{"formula": "Sc3Pt4Si4", "sg": "Immm", "xc": "r2SCAN", "calculated density [g cm⁻³]": 9.60, "decomposition energy (negative if stable) [meV per atom]": 21, "atomisation energy per atom [eV atom⁻¹]": 6.01, "DOS at the Fermi level [per eV per atom]": 0.32}
{"formula": "Ir3Nb2Y", "sg": "P4/mmm, tetragonal", "xc": "r2SCAN", "V/N [Å3/atom]": 17.1}
{"formula": "Co2DyGe2", "sg": "I4/mmm, tetragonal", "xc": "PBE", "remark": "4f moments left out", "net spin moment [μB/atom]": 0.00}
{"formula": "cubic Ti2MgO4", "case": "double counting: following, kelvin: 600", "xc": "PBEsol+DMFT at 600 K", "share of the density of states projected onto magnetic ions at the poorer gap edge in dynamical mean-field theory (0 if there is no gap or a wide band sets it) [%]": 0.0}
{"formula": "Li2Mn3Cl2F8", "sg": "Cm", "xc": "r2SCAN", "V/N [Å3/atom]": 14.4}
{"formula": "Li3Ga2H8(BH4)", "sg": "P1", "xc": "derived from the RPA on formation and cohesion (on PBEsol's orbitals)", "RPA-calculated energy of formation per atom of hydrogen [eV]": -0.27}
{"formula": "AuMg3", "sg": "P6_3/mmc, hexagonal", "xc": "PBE", "calculated density [g cm⁻³]": 5.46, "decomposition energy (negative if stable) [meV per atom]": 19, "atomisation energy per atom [eV atom⁻¹]": 2.29, "DOS at the Fermi level [per eV per atom]": 0.30}
{"formula": "RaBaF4", "sg": "R-3m", "xc": "HSE06", "theoretical electronic band gap [eV]": 8.25}
{"formula": "Cr2Sr6Li2ON8", "sg": "P-1, triclinic", "xc": "HSE06", "theoretical direct band gap [eV]": 2.79}
{"formula": "Ti2O3", "sg": "C2/c, monoclinic", "experiment": "Ti2O3 (R-3c): density = 4.53 g/cm³ (298 K)", "xc": "r²SCAN+U+rVV10", "calculated density [g cm⁻³]": 4.49, "decomposition energy (negative if stable) [meV per atom]": 6}
{"formula": "Rh2MgH5", "sg": "I4mm, tetragonal", "xc": "r2SCAN", "E_form [eV atom⁻¹]": -0.12}
{"formula": "BaP2N4", "sg": "Imm2, orthorhombic", "xc": "PBE", "net spin moment [μB/atom]": 0.00}
{"formula": "KBiSe2O8", "sg": "R-3, rhombohedral", "xc": "HSE06", "theoretical electronic band gap [eV]": 4.77}
{"formula": "BiAgRb2", "sg": "Cmcm, orthorhombic", "xc": "r2SCAN", "calculated density [g cm⁻³]": 5.09, "atomisation energy per atom [eV atom⁻¹]": 2.07}
{"formula": "Pa2NiAsP", "sg": "P63/mmc", "xc": "r²SCAN, from the Fermi surface", "mean free-carrier plasma frequency ωpl [eV]": 0.55}
{"formula": "V2BrCl3", "sg": "R-3m, rhombohedral", "xc": "r2SCAN", "net spin moment [μB/atom]": 0.00}
{"formula": "CaWO4", "sg": "I41/a", "experiment": "density = 6.06 g/cm³ (phosphor)", "xc": "r²SCANh", "theoretical direct band gap [eV]": 5.53, "calculated density [g cm⁻³]": 6.17, "decomposition energy (negative if stable) [meV per atom]": -138}
{"formula": "CaTiO3", "sg": "Fd-3m", "experiment": "CaTiO3 (Pnma): volume = 11.17 Å³/atom (diffraction)", "xc": "r2SCAN", "V/N [Å3/atom]": 12.6}
{"formula": "BeMoB2", "sg": "C2/m, monoclinic", "xc": "PBE", "V/N [Å3/atom]": 8.7}
{"formula": "AuK2RbSi4", "sg": "Pmmn, orthorhombic", "xc": "r²SCAN+rVV10", "ε(0)": 12.0}
{"formula": "Ce2SbH3", "sg": "P-3m1, trigonal", "xc": "r2SCAN", "V/N [Å3/atom]": 17.7}
{"formula": "ScTiGe2", "sg": "Amm2", "xc": "r2SCAN", "net spin moment [μB/atom]": 0.00}
{"formula": "HgAg3AsO4", "sg": "P1, triclinic", "xc": "HSE06+D3", "theoretical electronic band gap [eV]": 1.94}
{"formula": "K3Ni4Co2Te6", "sg": "Immm", "xc": "r2SCAN", "remark": "the magnetic order is undecided", "largest local moment [Bohr magnetons]": 1.98, "volume magnetization μ0M [T]": 0.00, "absolute value of the spin polarization at EF [%]": 0.0, "lowest energy among non-FM spin configurations, referenced to FM [meV per magnetic atom]": -2}